Calculated properties

Zn2STe [P3m1], -3% biaxial strain in the (0001) plane | DFT-PBEsol | shear modulus (VRH average): 26.81 GPa | VRH Young's modulus: 71.57 GPa | C11: 112.3 GPa | C12: 56.61 GPa | C13: 43.67 GPa | C33: 138.1 GPa
RuNiAl2 [Fm-3m] | PET-OMAD-S (machine-learned potential) | shear modulus (VRH average): 90.18 GPa | VRH Young's modulus: 232.4 GPa | C11: 262.9 GPa | C12: 143.8 GPa | C44: 119.1 GPa | Poisson's ratio νH in the Hill approximation: 0.289
zinc oxide [F-43m, no. 216], -1% equibiaxial strain in (111) | DFT-PBEsol | shear modulus (VRH average): 37.55 GPa | VRH Young's modulus: 104.2 GPa | E_strained − E_unstrained: 2.277 meV/atom | average in-plane stress (tensile positive): -2.338 GPa | Poisson's ratio νH in the Hill approximation: 0.387; vs measured: unstrained ZnO (hexagonal, P63mc): Young's modulus = 122 GPa (polycrystal, 293 K); unstrained ZnO (wurtzite, P63mc): shear modulus = 46 GPa (single crystal, average computed from measured stiffnesses), Poisson's ratio = 0.353 (Voigt average from measured single-crystal stiffnesses)
Zr3ScN4 [Pm-3m, no. 221] | PET-OMAD-S (machine-learned potential) | shear modulus (VRH average): 155.2 GPa | VRH Young's modulus: 382.2 GPa | highest Gamma-point phonon wavenumber of the calculated cell: 527.2 1/cm | formation energy referenced to the Fm-3m phases of ZrN and ScN: -30.08 meV/atom | Poisson's ratio νH in the Hill approximation: 0.232 | aggregate compressional wave velocity VP: 8.139 km s⁻¹
YAg [R-3m, no. 166] | PET-OMAD-S (machine-learned potential) | shear modulus (VRH average): 27.64 GPa | VRH Young's modulus: 73.00 GPa | C11: 92.87 GPa | C12: 55.18 GPa | C44: 35.74 GPa | highest Gamma-point phonon wavenumber of the calculated cell: 140.8 1/cm
MoVC [P3m1, no. 156], lattice parameters set to TaVC values | PET-OMat-S (machine-learned potential) | shear modulus (VRH average): 95.83 GPa | VRH Young's modulus: 242.4 GPa | C11: 373.6 GPa | C12: 89.92 GPa | C13: 88.52 GPa | C33: 278.6 GPa
rock-salt barium oxide, at 1.5 gigapascals | PET-OMAD-S (machine-learned potential) | shear modulus (VRH average): 39.19 GPa | VRH Young's modulus: 100.7 GPa | C11: 145.4 GPa | C12: 44.34 GPa | C44: 33.02 GPa | Poisson's ratio νH in the Hill approximation: 0.285; vs measured: BaO (Fm-3m) at ambient pressure: C11 = 126.1 GPa (experimental value quoted from Madelung's handbook), C12 = 48.1 GPa (single crystal, 293 K, ultrasonic); BaO (rock salt, Fm-3m) at ambient pressure: shear modulus = 36.7 GPa (280 K, adiabatic, Hill average of single-crystal constants, ultrasonic pulse), Poisson's ratio = 0.256 (single crystal, 298 K, Hill average from single-crystal constants, ultrasonic pulse); BaO (rocksalt, Fm-3m) at ambient pressure: C44 = 34.4 GPa
MoPdSi2 [P4/mmm, no. 123] | PET-OMat-S (machine-learned potential) | shear modulus (VRH average): 32.89 GPa | VRH Young's modulus: 92.70 GPa | C11: 224.5 GPa | C12: 185.8 GPa | C13: 98.66 GPa | C33: 314.3 GPa